Simulation summary

## Sc$_{3}$VO$_{6}$ (space group R3, No. 146)
PBEsol results
volume per atom: 11.1 Å3/atom

## Rb2ReBr6 (space group Fm-3m)
r2SCAN results
remark: not the ground state
volume per atom: 32.9 Å3/atom

## TaNbC$_{2}$ (space group P4/mmm, No. 123)
PET-OMAD-S (machine-learned potential) results
volume per atom: 11.0 Å3/atom

## rhombohedral Po
LDA results
remark: doubtful
volume per atom: 35.7 Å3/atom
experimental value: volume = 36.61 Å³/atom (diffraction)

## Sc8Ru2ZnCu (space group I4/mmm)
SevenNet-0 (machine-learned potential) results
volume per atom: 20.1 Å3/atom

## V$_{3}$AsN (space group Cmcm, No. 63)
r2SCAN results
volume per atom: 11.8 Å3/atom

## Ca2TeCl2 (space group P-3m1)
PET-MAD-S 1.6 (machine-learned potential) results
volume per atom: 28.3 Å3/atom

## Mo3Ga3B (space group Imm2)
PBEsol results
volume per atom: 13.6 Å3/atom

## perovskite RbMnF3 (space group Pm-3m)
PET-OMat-S+D3(BJ) (machine-learned potential) results
remark: not the ground state
volume per atom: 15.7 Å3/atom

## TaSi (space group P2$_{1}$3, No. 198)
PET-OMat-S (machine-learned potential) results
volume per atom: 16.0 Å3/atom

## Ba$_{2}$TaNbO$_{6}$ (space group Fm$\bar{3}$m, No. 225)
mBEEF results
volume per atom: 13.7 Å3/atom

## Pb$_{4}$SSe$_{2}$Te (space group C2/m, No. 12)
r2SCAN results
volume per atom: 30.0 Å3/atom

## Co$_{2}$Pd$_{3}$ (space group R$\bar{3}$m, No. 166)
MEAM (force field) results
volume per atom: 13.4 Å3/atom

## Lu$_{2}$O$_{3}$ (space group R$\bar{3}$c, No. 167)
r2SCAN+D3(BJ) results
volume per atom: 13.5 Å3/atom
experimental value: Lu2O3 (I213): volume = 13.94 Å³/atom (diffraction)

## BaCaCdAsBi (space group Cmc2$_{1}$, No. 36)
HSE06 results
volume per atom: 31.8 Å3/atom

## SnBi$_{2}$PbO$_{6}$ (space group R3, No. 146)
MACE-MPA-0+D3(BJ) (machine-learned potential) results
volume per atom: 16.0 Å3/atom

## Rb$_{2}$IBrF$_{2}$ (space group Cmcm, No. 63)
PBEsol results
volume per atom: 27.8 Å3/atom

## Si4CGe3 (space group Pmm2)
PBEsol results
volume per atom: 18.1 Å3/atom

## PtPd$_{4}$Ag$_{4}$ (space group I4/mmm, No. 139)
PET-OMAD-S (machine-learned potential) results
volume per atom: 15.4 Å3/atom

## YI$_{3}$ (space group R$\bar{3}$, No. 148)
HSE06+D3 results
volume per atom: 44.8 Å3/atom
experimental value: volume = 42.23 Å³/atom (293 K, diffraction)

## Si$_{4}$C$_{3}$Sn (space group R3m, No. 160)
r2SCAN results
volume per atom: 13.8 Å3/atom

## MnHfSb$_{2}$ (space group P$\bar{3}$m1, No. 164)
PBEsol results
volume per atom: 21.4 Å3/atom

## Ta$_{2}$W (space group Cmcm, No. 63)
PBEsol results
volume per atom: 16.9 Å3/atom

## K$_{2}$LiAlP$_{2}$ (space group Ibam, No. 72)
PBEsol results
volume per atom: 22.5 Å3/atom

## Al$_{6}$SbPAs$_{4}$ (space group Cm, No. 8)
GFN1-xTB (tight binding) results
volume per atom: 22.1 Å3/atom

## Al$_{4}$Ni (space group C2/m, No. 12)
PET-OMat-S (machine-learned potential) results
volume per atom: 15.6 Å3/atom

## Ag$_{5}$Sn (space group C2/m, No. 12)
PET-OMAD-S (machine-learned potential) results
volume per atom: 17.7 Å3/atom

## Sr$_{2}$CaRuO$_{6}$ (space group Fm$\bar{3}$m, No. 225)
HSE06 results
remark: not the ground state
volume per atom: 13.7 Å3/atom

## Ti$_{6}$Si$_{3}$N$_{2}$ (space group C2/m, No. 12)
r2SCAN results
volume per atom: 13.8 Å3/atom

## HfZr2TiS4O4 (space group C2)
SevenNet-l3i5 (machine-learned potential) results
volume per atom: 18.3 Å3/atom

## Cu$_{3}$PtZn (space group C2/c, No. 15)
PBEsol results
volume per atom: 12.5 Å3/atom

## Hf$_{4}$Ru$_{5}$Sn (space group P4/mmm, No. 123)
PBEsol results
volume per atom: 16.4 Å3/atom